First-principles data

C10H9ClN2O (space group P-1); rVV10 (remark: doubtful: the cell isn't fully relaxed); volume 9.7 Å³/atom [measured: volume 10.47 Å³/atom (294 K, diffraction)]
Sc6RuSe2 (space group P-62m), pressurized to 12 GPa; r2SCAN meta-GGA; change in volume -10.89 %
GaAl3BP5 (space group R3m), +0.5% equibiaxial strain in (10-10); r2SCAN meta-GGA; volume 18.9 Å³/atom
CuBS2 (space group P21), +1.5% [001] uniaxial strain, lateral dimensions fixed; GGA-PBEsol; calculated smallest direct gap 0.934 eV [measured: CuBS2 (I-42d): optical gap 3.61 eV (at an unstated temperature, by diffuse reflectance, on a powder)]
MnIr8 (space group I4/mmm); DFT-LDA; density of states within about 0.2 eV of the Fermi level 0.900 states/eV per atom; spin polarisation near the Fermi level 2.16 %; largest spin moment on one atom 2.221 μB
Sr6FeCoC8 (space group P-1), lattice parameters set to Ba6FeCoC8 values; BEEF-vdW; magnetic moment 0.04 μB/atom
ordered Cs0.5K0.5InF3 (space group R3), +0.8% equibiaxial strain in (10-10); GGA-PBEsol; energy relative to the unstrained cell 0.094 meV/atom; mean in-plane stress, positive in tension 0.310 GPa
ordered Ga0.625Al0.375As (space group Cm), pressurized to 8 GPa; r2SCAN meta-GGA; volume 20.9 Å³/atom
FeCo2InN (space group P4/mmm); PET-OMat-S (machine-learned potential); bulk modulus 143 GPa
Y3AlN (space group Pm-3m); GGA-PBEsol; density of states within about 0.2 eV of the Fermi level 0.383 states/eV per atom
C10H24N2O4 (space group C2/m); rVV10 (remark: doubtful); hole mass (harmonic mean over directions) 4.130 m_e
Au2HfSe3 (space group C2/m); PET-OMat-S (machine-learned potential); lowest optical phonon at the zone centre (negative if imaginary) 15.63 cm⁻¹